Computed values

Ni₂PdPtSi₄ (Pm), +1.2% equibiaxial strain in (001) by PBE -> maximum distance from Ni to its first-shell neighbors 2.811 angstrom, strain along the (001) plane normal -1.175 %
Ni₃P (I4̄) by PET-OMat-S (machine-learned potential) -> V/N 10.9 Å^3/atom; vs experiment: volume = 10.98 Å³/atom (diffraction)
zinc-blende HgSe (F-43m), +2.4% biaxial strain in the (111) plane, other dimensions held by PBE -> min. optical phonon freq. at Γ (imag. as negative) 94.22 cm⁻¹
Ti₂NbHfO₈ (Cmm2), shear strain of +1.5% between the [100] and [001] directions by HSE06 -> maximum spin magnetic moment on a single atom 0.542 μ_B
Ga₂BeO₄ (P2₁/m), ε_biax = +3.6% in the (001) plane, all other strains zero by HSE06@PBE -> theoretical Eg 3.89 eV
GaIn₃N₄ (Pm), +1.5% equibiaxial strain in (001) by GFN1-xTB (tight binding) -> V/N 16.4 Å^3/atom
SnSi₂Ge₃ (Cm), Cm-ordered, unlike-pair fraction 44% by GFN1-xTB (tight binding) -> incompressibility 70 GPa
B₃P₂As (I4̄m2) by r²SCAN+D3(BJ) -> V/N 12.2 Å^3/atom
Mg2Ni3P (R-3m) by PET-OMat-S (machine-learned potential) -> formation energy -0.50 eV per atom
A15 CoV₃ by PBEsol -> V/N 12.1 Å^3/atom
ZnCd₃S₄ (P4̄3m) by PBEsol0 -> theoretical direct band gap 2.868 eV
Ga₁₂Th (Fm3̄m) by r2SCAN -> ρ 6.205 g/cm3, mean nearest-neighbor separation 2.458 angstrom, length of lattice vector a 10.46 angstrom, average Ga-site bond length (5 nearest neighbors) 2.490 angstrom
MoWO₂S₂ (P6̄m2), pressurized to 6 GPa by LDA -> V/N 13.0 Å^3/atom
NbYO₄ (P4̄m2), pressurized to 4 GPa by PBE (remark: doubtful) -> CBM effective mass 0.63 m_e
Ni₈CoFe₃ (Pmmm) by MACE-MPA-0 (machine-learned potential) (remark: without LO-TO splitting) -> highest optical phonon frequency at Γ 265 cm⁻¹
Pb₃SeO₆ (Cmcm), pressurized to 6 GPa by rVV10 -> V/N 17.0 Å^3/atom